Computed values

[GGA-PBEsol] TaWMo2N4 [#156], +1% [0001] uniaxial strain, lateral dimensions fixed: mean distance to the nearest neighbour = 2.181 Å, shortest distance from Mo to its first shell of neighbours = 2.163 Å, longest distance from Mo to its first shell of neighbours = 2.200 Å
[GGA-PBE] PbCaO2 [#187]: energy of formation = -1.80 eV/atom
[PET-OMat-S (machine-learned potential)] RuNiSi2 [#26] (remark: without LO-TO splitting): top optical phonon = 432 cm-1
[PBEsol+D3(BJ)+SOC] ordered AlP0.5As0.5 [#115], in the unit cell of Ga2PAs: hole mass (harmonic mean over directions) = 0.306 m_e
[revPBE] WTe2, freestanding sheet, under an in-plane biaxial strain of +3% (remark: without LO-TO splitting): top optical phonon = 228 cm-1
[HSE06] TaSbO5 [Pm]: calculated smallest direct gap = 3.209 eV
[PET-MAD-S 1.6 (machine-learned potential)] PdCdP4 [Pc]: lowest optical phonon at the zone centre (negative if imaginary) = 60.73 cm⁻¹
[GGA-PBEsol] B19 MoIr [Pmma]: volume = 14.5 Å³/atom; vs experimental value: volume = 14.64 Å³/atom (diffraction)
[PET-OMat-S (machine-learned potential)] ZrPtSi [#62]: energy of formation = -1.17 eV/atom
[GGA-PBEsol] ordered Ge0.75Si0.25 [#12], under biaxial strain of -0.8% in the (100) plane (remark: without LO-TO splitting): top optical phonon = 460 cm-1
[GGA-PBEsol] Cs2GeCl3I3 [R3m], on the lattice of Cs2SnCl3I3: mean distance to the nearest neighbour = 2.788 Å, mean distance from the Ge site to its 3 nearest neighbours = 2.310 Å
[WC] Ba2TiWO6 [#123]: density of states within about 0.2 eV of the Fermi level = 0.279 states/eV per atom
[GGA-PBE] B1 AlN: bulk modulus = 254 GPa; vs experimental value: bulk modulus = 221 GPa (rocksalt)
[GGA-PBEsol] ordered Ge0.5Si0.5O2 [#65], uniaxial strain ε = +1.2% along [001]: energy relative to the unstrained cell = 1.838 meV/atom, uniaxial stress, positive in tension = 5.788 GPa
[GGA-PBE] hexagonal La2O3 [P-3m1]: lowest optical phonon at the zone centre (negative if imaginary) = 97.68 cm⁻¹, mean electronic relative permittivity = 4.757, long-wavelength refractive index (mean over directions) = 2.181, birefringence (extraordinary less ordinary index) = -0.028; vs experimental value: electronic permittivity = 4 (refractive index squared), refractive index = 2
[GGA-PBE] CdCo2O3 [#156], under 16 GPa pressure: net moment = 0.92 μB/atom
[GGA-PBE] Ni5Cu3Al4 [#156], under 10 GPa pressure: density of states within about 0.4 eV of the Fermi level = 0.464 states/eV per atom
[PBE+D3(BJ)] wurtzite AlSb [P63mc], +1.5% biaxial strain in the (0001) plane: energy relative to the unstrained cell = 4.860 meV/atom, mean in-plane stress, positive in tension = 1.734 GPa
[PET-OMAD-S (machine-learned potential)] CdHg3STe3 [Pmm2], +1.5% uniaxial strain along [100]: energy relative to the unstrained cell = 0.786 meV/atom, uniaxial stress, positive in tension = 0.528 GPa
[r2SCAN+D3(BJ)] 15R-SiC: volume = 10.2 Å³/atom; vs experimental value: SiC (P3m1): volume = 10.34 Å³/atom (diffraction)
[PW91] RuNi3GeSi3 [Pm]: density of states within about 0.2 eV of the Fermi level = 0.240 states/eV per atom
[SevenNet-0 (machine-learned potential)] TiNbO4 [#14]: bulk modulus = 250 GPa
[PET-OMAD-S (machine-learned potential)] Ti2P4Te [#187]: energy of formation = 0.04 eV/atom
[CHGNet 0.3.0 (machine-learned potential)] ordered Ba0.25Sr0.75SiN2 [#8], under biaxial strain of +3% in the (001) plane: volume = 14.9 Å³/atom
[GGA-PBEsol] pyrargyrite Ag3SbS3, under 2 GPa pressure: hole mass (harmonic mean over directions) = 0.432 m_e
[PET-OMAD-S (machine-learned potential)] GeSiCSn [#160] (remark: doubtful: it includes the strain energy of another functional's geometry): energy of formation = 0.22 eV/atom
[GGA-PBEsol] Cr4ZnSiC2 [#187], under biaxial strain of -0.8% in the (0001) plane: density of states within about 0.2 eV of the Fermi level = 0.704 states/eV per atom, energy relative to the unstrained cell = 1.769 meV/atom, mean in-plane stress, positive in tension = -2.881 GPa
[GGA-PBE] B1 TaC, under 2.5 GPa pressure: lattice constant a = 4.463 Å, density = 14.41 g/cm³, mean distance to the nearest neighbour = 2.232 Å, shortest distance from C to its first shell of neighbours = 2.232 Å, longest distance from C to its first shell of neighbours = 2.232 Å, change in volume = -0.759 %; vs experimental value: TaC (Fm-3m) at ambient pressure: a = 4.45 Å, density = 14.48 g/cm³ (theoretical density)
[GW (G0W0 from PBE)] ZrS2 [P-3m1]: calculated band gap = 1.47 eV; vs experimental value: band gap = 1.68 eV (n-type)
[GGA-PBE] Si3CGe2 [Imm2]: longest distance from Ge to its first shell of neighbours = 2.413 Å
[rSCAN] Bi3SbSe6, freestanding sheet (remark: doubtful): ionization energy = 5.93 eV
[PET-OMAD-S (machine-learned potential)] orthorhombic TiNiSi [Pnma]: volume = 12.8 Å³/atom; vs experimental value: volume = 13.19 Å³/atom (diffraction)